DFT results

tetragonal Sr2CoWO6
functional: rSCAN
computed band-gap energy: 0.00 eV

MgPbGe2N4 in No. 8, at 10 GPa
functional: HSE06@PBE
computed band-gap energy: 1.81 eV

MgZnO2 in No. 31
functional: hybrid DFT (HSE06)
computed band-gap energy: 3.46 eV
experimental value: MgZnO2 (alloy, P63mc): band gap 4.5 eV (film)

AlGaAs2 in No. 46
functional: PBE0@PBE
computed band-gap energy: 2.07 eV

HfS2, two-dimensional (2D) nanosheet
functional: DFT (r2SCAN)
computed band-gap energy: 1.65 eV

W2SeTe3 in P3m1, -1.5% uniaxial strain along [1-100]
functional: HSE06@PBE
computed band-gap energy: 1.15 eV

GaScAl2O6 in No. 146, -2.25% biaxial strain in the (0001) plane, other dimensions held
functional: DFT (PBEsol)
computed band-gap energy: 5.20 eV

SnS2, two-dimensional (2D) nanosheet, +1.6% uniaxial strain along a shortest lattice vector, other dimensions held
functional: DFT (PBEsol)
computed band-gap energy: 1.46 eV

LaPt2B in No. 180, +4.5% biaxial strain in the (0001) plane, other dimensions held
functional: DFT (r2SCAN)
computed band-gap energy: 0.00 eV

Ba2ZrTiO6 in No. 99
functional: DFT (PBEsol)
computed band-gap energy: 2.36 eV
experimental value: Ba2ZrTiO6 (alloy, Pm-3m): band gap 3.3 eV (diffuse reflectance)

ScCu2InO4 in No. 164
functional: DFT (PBEsol)
computed band-gap energy: 0.76 eV

Pb3ZrTi2O9 in No. 99, +1% uniaxial strain along [001], other dimensions held
functional: PW91
computed band-gap energy: 1.57 eV

HfZrO4 in No. 14
functional: HSE06@PBE
computed band-gap energy: 5.76 eV

PbSiO3 in R32
functional: GW (G0W0@PBEsol)
computed band-gap energy: 1.30 eV

Sc2GeHfO7 in No. 8, +2% biaxial strain in the (001) plane
functional: B3LYP
computed band-gap energy: 6.46 eV

PdCoOS in No. 160, +2% biaxial strain in the (11-20) plane, other dimensions held
functional: DFT (PBEsol)
computed band-gap energy: 0.00 eV